orthorhombic AuAg2Pd3 (space group Amm2, No. 38)
functional: PET-OMat-S (machine-learned potential)
remark: without LO-TO splitting
highest zone-center phonon frequency: 183 cm-1

monoclinic Al2S3 (space group Cc, No. 9), on the lattice of Ga2S3
functional: PET-OMat-S (machine-learned potential)
remark: without LO-TO splitting
highest zone-center phonon frequency: 489 cm-1

buetschliite (K2CaC2O6), +4.5% uniaxial strain along [1-100]
functional: DFT (PBEsol)
remark: without LO-TO splitting
highest zone-center phonon frequency: 1416 cm-1
lab value: unstrained K2CaC2O6 (R-3m): highest zone-centre phonon 1401 cm⁻¹ (Raman spectroscopy)

In2Al3NAs4 (space group R3m)
functional: GFN1-xTB (tight binding)
remark: without LO-TO splitting
highest zone-center phonon frequency: 533 cm-1